{"compound": "ZnK4P2(11-20) surface", "space_group": "R-3m", "system": "t_film = 8.5 Å", "method": "hybrid DFT (HSE06)", "theoretical smallest direct gap [eV]": 0.794}
{"compound": "NbYO4", "space_group": "F222", "method": "SevenNet-l3i5 (machine-learned potential)", "volume [Å^3/atom]": 15.3, "expt.": "NbYO4 (C2/c): volume 12.36 Å³/atom (diffraction)"}
{"compound": "PtTiSi2(100) surface", "space_group": "Pmn21", "system": "t_film = 6.0 Å", "method": "DFT (PBEsol)", "average distance from each atom to its closest neighbor [Å]": 2.492, "height difference between the highest and lowest nuclei in the film [Å]": 4.292, "separation of the closest pair of atoms [Å]": 2.421}
{"compound": "Hf2MgN3I(110) surface", "space_group": "P4/mmm", "system": "t_film = 9.0 Å", "method": "DFT (LDA)", "work function [eV]": 4.80}
{"compound": "molybdomenite (PbSeO3)", "method": "rev-vdW-DF2", "mean interlayer spacing ⟨d⟩ [Å]": 4.177}
{"compound": "TaNb2CN2", "space_group": "P3m1", "system": "neutral Ta-on-Nb antisite (next to 6 N), 24-atom cell, from the pure elements", "method": "PET-OMAD-S (machine-learned potential)", "energy of formation [eV]": -0.09}
{"compound": "Ge3N2O3", "space_group": "Cmcm", "method": "DFT (LDA)", "remark": "doubtful: it includes the strain energy of another functional's geometry", "ΔE_f [eV/atom]": -1.18}
{"compound": "AlGa2PAs2", "space_group": "Imm2", "method": "DFT (PBE)", "bulk modulus B_0 [GPa]": 68}
{"compound": "ZnMg2O3", "space_group": "Cmc21", "method": "rigid-ion Morse (force field)", "enthalpy of mixing ΔH_mix from the P63mc end members ZnO and MgO [meV per atom]": -0.935}
{"compound": "Al3Ga2InP6", "space_group": "Cm", "method": "DFT (PBEsol)", "remark": "doubtful: it includes the strain energy of another functional's geometry", "ΔE_f [eV/atom]": -0.44}
{"compound": "AlGaO3", "space_group": "P1", "system": "neutral Ga vacancy (V(Ga)) (6-fold site), calculated in a cell of 30 atoms", "method": "DFT (PBE)", "mean outward displacement of first-shell atoms from the defect site [Å]": 0.164, "largest atomic shift in the host crystal [Å]": 0.321}
{"compound": "MnPd4Zn", "space_group": "P21/m", "system": "(010) surface, 4.1 Å film", "method": "DFT (LDA)", "remark": "not the ground state", "work function [eV]": 4.87}
{"compound": "WSTe", "system": "2D form", "method": "DFT (PBE)", "remark": "doubtful", "EA [eV]": 3.07}
{"compound": "PdPt5Ge3", "space_group": "Amm2", "system": "(010) surface, 11.8 Å film", "method": "DFT (LDA)", "remark": "doubtful: it includes the strain energy of another functional's geometry", "surface energy σ [J/m2]": 1.85}
{"compound": "Ta2O2F3", "space_group": "C2/c", "system": "Nb incorporated on the Ta sublattice (Nb(Ta)), sublattice concentration 1/8", "method": "DFT (PBE)", "remark": "doubtful", "density of states within about 0.4 eV of the Fermi energy [states/eV per atom]": 0.372}
{"compound": "YInScAlN4", "space_group": "Cm", "method": "DFT (r2SCAN)", "mean electronic dielectric constant ε_∞": 5.930, "static refractive index n(0) averaged over directions": 2.435}
{"compound": "MoWTe4", "space_group": "P-6m2", "system": "neutral Li interstitial defect (Li(i)), pure-element reservoirs, 24-atom supercell", "method": "PET-OMat-S (machine-learned potential)", "remark": "doubtful: it includes the strain energy of another functional's geometry", "energy of formation [eV]": -0.19}
{"compound": "Pt2GeSi(100) surface", "space_group": "Pmn21", "system": "t_film = 3.6 Å", "method": "RPBE", "remark": "doubtful", "density of states within about 0.2 eV of the Fermi energy [states/eV per atom]": 0.456}
{"compound": "NbTaAsP(010) surface", "space_group": "Imm2", "system": "t_film = 6.8 Å", "method": "DFT (r2SCAN)", "average distance from each atom to its closest neighbor [Å]": 2.505, "height difference between the highest and lowest nuclei in the film [Å]": 5.580, "separation of the closest pair of atoms [Å]": 2.467}
{"compound": "Cu", "system": "(110)-oriented slab, thickness ≈ 10 Å", "method": "DFT (PBEsol)", "remark": "doubtful", "density of states within about 0.2 eV of the Fermi energy [states/eV per atom]": 0.312}
{"compound": "CoC2N2S2", "space_group": "C2/m", "system": "2D form, 1L", "method": "rev-vdW-DF2", "average distance from each atom to its closest neighbor [Å]": 1.406, "vertical height h between the lowest and highest atoms [Å]": 2.950, "cell parameter a [Å]": 3.550, "lattice parameter b [Å]": 10.23}
{"compound": "CaSb2", "space_group": "P21/m", "system": "Ga substituting for Sb (6-fold site), 1 in 16", "method": "PET-OMat-S (machine-learned potential)", "ΔE_sub [eV]": 0.30}
{"compound": "In2Au2CuAg3", "space_group": "Pmm2", "method": "DFT (LDA)", "remark": "doubtful: it includes the strain energy of another functional's geometry", "enthalpy of mixing ΔH_mix from the Pmm2 end members Ag3Cu3In2 and Ag3Au3In2 [meV per atom]": -15.68}
{"compound": "In6AlBN2P6", "space_group": "Imm2", "method": "DFT (PBE)", "bulk modulus B_0 [GPa]": 79}